According to DFT (r2SCAN), orthorhombic Gd$_{2}$CuAuGe$_{2}$ in Pmn2$_{1}$, orthorhombic has a maximum on-site magnetic moment of 7.08 Bohr magnetons, a μ$_{0M}$ of 0.00 T, a magnitude of the spin polarisation of the Fermi-level density of states of 0.0 % and a FM stabilisation energy against the most favourable competing order of -1 meV per magnetic atom.

At the DFT (r2SCAN) level, orthorhombic ZrRuAl in Cmcm, orthorhombic shows a formation energy from the elements of -0.6 eV atom⁻¹.

According to r2SCAN+rVV10, trigonal MoP$_{3}$S$_{2}$ in P$\bar{3}$m1, trigonal has a shear modulus of elasticity of 34 GPa and an elastic modulus (E) of 81 GPa.

Measurements on Sr2ScSbO6 (tetragonal) find a density of 5.49 g/cm³. At the DFT (r2SCAN) level, monoclinic Sr$_{2}$ScSbO$_{6}$ shows a density of 5.58 g/cm^3, a signed distance to the hull of all other phases (positive above) of -95 meV atom⁻¹ and an atomisation energy per atom of 5.69 eV atom⁻¹.

In experiments on Gd2Ti2O7 (Fd-3m), the ordered moment is 6.7 μB (for Gd, give or take 0.1, the largest, on the ordered three quarters of sites, at 0.03 K, by neutron diffraction, on a powder). At the DFT (r2SCAN) level, cubic Gd$_{2}$Ti$_{2}$O$_{7}$ in Fd$\bar{3}$m, cubic shows a maximum on-site magnetic moment of 6.82 Bohr magnetons, a μ$_{0M}$ of 0.00 T and a FM stabilisation energy against the most favourable competing order of -3 meV per magnetic atom.

At the DFT (r2SCAN) level, tetragonal TiRh$_{4}$Al$_{3}$ in I4/mmm, tetragonal shows an atomic volume of 14 Å^3/atom.

Experimentally, SrCO3 (amorphous) has a formation enthalpy of -2.412 eV/atom. According to hybrid DFT (HSE06), post-aragonite SrCO$_{3}$ in Pmmn, orthorhombic has a formation energy from the elements of -2.3 eV atom⁻¹.

According to DFT (r2SCAN), rhombohedral Pd$_{5}$Ag$_{2}$CdSn$_{2}$ in R$\bar{3}$m, rhombohedral has a formation energy from the elements of -0.4 eV atom⁻¹.

According to an optimally tuned hybrid with spin-orbit coupling, LaLuSe3 in Cmcm has a calculated bandgap of 1.4 eV.

At the DFT (r2SCAN) level, Fe7RhH in Cm shows a density of 8.25 g/cm^3, a signed distance to the hull of all other phases (positive above) of 22 meV atom⁻¹, an atomisation energy per atom of 4.54 eV atom⁻¹ and a DOS at E$_{F}$ of 0.31 per eV per atom.

At the DFT (PBE) level, tetragonal Ca$_{3}$MoN$_{4}$ in I$\bar{4}$2m, tetragonal shows a net magnetic moment μ of 0.0 μB/atom.

According to r2SCAN+rVV10, hexagonal SrIn$_{2}$As$_{2}$ in P6$_{3}$/mmc, hexagonal has a density of 5.52 g/cm^3, a signed distance to the hull of all other phases (positive above) of -61 meV atom⁻¹ and an atomisation energy per atom of 3.47 eV atom⁻¹.